Computed values

formula  space group  system  functional  result  measured
BiTeI  No. 156  -  r2SCAN+rVV10  formation energy -0.41 eV per atom  formation enthalpy = -82.58 kJ/mol (298 K, EMF data of Aliev and Babanly 2008)
UB$_{6}$  No. 221  compare: mixture  LDA  volume in LDA 9.15 Å³ per atom; formation energy in LDA -0.224 eV per atom; largest moment on an atom in LDA 1.88 μB  -
ZrCo$_{2}$B$_{2}$  No. 139  -  PBEsol  phonon-limited resistivity at 300 K along the best direction 4.88 μΩ cm; ratio of the highest to the lowest resistivity by direction 2.38; resistivity at 300 K of a square wire 8 nm wide 10.8 μΩ cm  -
NaSnTeI  No. 25  gap: G0W0, wavelength: 1064, thickness: 500  r2SCAN+rVV10  calculated Kane energy of the transition across the least direct gap 2.42 eV  -
HfBe$_{4}$Zn  No. 187  -  PBE  lowest plasma frequency of any direction 3.30 eV; highest plasma frequency of any direction 3.50 eV; root-mean-square Fermi velocity 4.04 10⁵ m/s; resistivity times mean free path 20.7 10⁻¹⁶ Ω m²; resistivity times mean free path, along the best axis 20.1 10⁻¹⁶ Ω m²; resistivity times mean free path, along the worst axis 22.0 10⁻¹⁶ Ω m²  -
Al$_{2}$O$_{3}$  No. 164  -  r2SCAN+rVV10  magnetic moment 0.00 μB per atom  -
RbIn$_{4}$  No. 139  -  r2SCAN+rVV10  highest plasma frequency of any direction 5.21 eV; difference between the highest and the lowest plasma frequency 2.53 eV  -
VNi2Ir  Pmmn  -  r2SCAN  largest atomic moment 0.12 μB; magnetisation 0.02 T; size of the spin polarisation at Fermi level 20 %  -
Zr$_{3}$Nb$_{2}$Ga$_{3}$  No. 193  -  PBEsol  density 7.56 g/cm³; states at Fermi level 0.58 per eV per atom  -
K$_{2}$IrTlH$_{6}$  No. 225  -  r2SCAN+rVV10  formation energy -0.32 eV per atom  -
CsNiF$_{5}$  No. 71  -  r2SCAN+rVV10  calculated band gap 0.00 eV  -
TlAlW$_{2}$O$_{8}$  No. 164  -  HSE06  calculated least direct gap 6.19 eV  -
CaAgVO4  Cmcm  -  the Bethe-Salpeter equation (on r2SCAN's bands)  binding energy of the lowest singlet exciton by the Bethe-Salpeter equation 0.984 eV; height of the first bright exciton above the lowest singlet 174 meV; total oscillator strength of the first bright exciton 0.71 per nm³; best-polarised oscillator strength of the first bright exciton 2.1 per nm³; height of the lowest singlet exciton above the lowest triplet 95.8 meV  -
argutite (GeO$_{2}$)  -  -  DD-r2SCANH with spin-orbit coupling  calculated band gap 4.80 eV  band gap = 4.6 eV (rutile)
Ca$_{3}$GeS$_{4}$  No. 160  -  HSE06  calculated least direct gap 1.62 eV; density 2.89 g/cm³; energy above competing phases 33 meV/atom  -
Ca$_{2}$MgN$_{2}$  No. 60  -  r2SCAN  density 2.90 g/cm³; energy above competing phases 39 meV/atom; cohesive energy 4.02 eV/atom  -
Tl3PS4  I-43m  start: r²SCAN  G₀W₀@r2SCAN  least direct gap by G0W0 from r2SCAN 2.93 eV; excess of the least direct gap over the band gap by G0W0 from r2SCAN 0.04 eV  Tl3PS4 (Pnma): band gap = 2.2 eV (from P K emission and absorption edges, error 0.3 eV, X-ray emission and absorption)
Rb$_{3}$PdAuO$_{4}$  No. 63  -  HSE06  calculated band gap 3.23 eV  -
Ga(NH3)H3  R3m  element: Ga  r2SCAN+rVV10  field gradient Vzz at Ga 16.67 10²¹ V/m²; asymmetry η of the gradient at Ga 0.00; quadrupole coupling of ⁶⁹Ga 68.92 MHz; quadrupole resonance frequency of ⁶⁹Ga 34.46 MHz  -
Hf2Ni2AlSb  P-4m2  -  r2SCAN  density 9.63 g/cm³; cohesive energy 5.34 eV/atom; states at Fermi level 0.138 per eV per atom  -
TiNb$_{2}$O$_{7}$  No. 12  -  r2SCAN  magnetic moment 0.00 μB per atom  -
Y3GeC  Pm-3m  -  r2SCAN  magnetic moment 0.00 μB per atom  -
Bi$_{2}$HgSnF$_{5}$  No. 2  -  r2SCAN  volume 20.1 Å³ per atom  -
FeCrO3  R-3  -  r2SCAN+U  volume 9.9 Å³ per atom  -